Computed values

formula  symmetry  system  expt.  method  remark  result
Pb3CdS2Se2  R-3m  (11-20) surface, 4.2 Å film  -  PET-MAD-S 1.6 (machine-learned potential)  -  specific surface energy 0.20 J/m^2
weissbergite (thallium antimony sulfide)  No. 2  (100) face, 8.6 Å film  -  sX-LDA  -  valence band maximum below the vacuum level 5.47 eV
rhombohedral NaIrPb2O6  No. 146  point defect In(Pb) (site 1 of 2), 1 in 6  -  DFT-PBEsol  -  substitution energy E_sub -0.79 eV
monoclinic YSc5InN7  No. 8  point defect Vac(Sc) (q = 0) (site 4 of 5), 28-atom cell, from the pure elements  -  DFT (LDA)  doubtful: it includes the strain energy of another functional's geometry  defect formation energy 9.82 eV
monoclinic Cu2ZnSiS3Te  No. 8  -  -  WC  -  electron effective mass m* 0.17 m₀
tetragonal Ru5Sn7  No. 107  point defect In(Sn) (site 3 of 3), 1 in 21  -  DFT-PBEsol  -  density of states within about 0.4 eV of the Fermi energy 0.696 states/eV per atom
monoclinic Ga2SSeTe (010)  No. 8  7.8 Å film  -  MS1  -  CBM depth below vacuum 3.73 eV
orthorhombic K2LiInAs2  No. 64  -  volume = 26.55 Å³/atom (diffraction)  PET-MAD-S 1.6 (machine-learned potential)  -  average volume per atom 26.7 Å^3/atom
marcasite-type ruthenium dinitride (001)  -  4.0 Å film  -  DFT-PBEsol  -  density of states within about 0.2 eV of the Fermi energy 0.527 states/eV per atom
A15 Cr3Rh  Pm-3n  Hf substituting for Rh, 25% Hf  -  vdW-DF3-opt1  -  density of states within about 0.4 eV of the Fermi energy 1.231 states/eV per atom
tetragonal YCo2Si2  No. 139  -  -  DFT-HSE06  doubtful: it includes the strain energy of another functional's geometry  E_f -0.70 eV atom⁻¹
orthorhombic CuGa2AsSe2 (010)  No. 36  10.3 Å film  -  PBEsol+D3  -  valence band maximum below the vacuum level 4.94 eV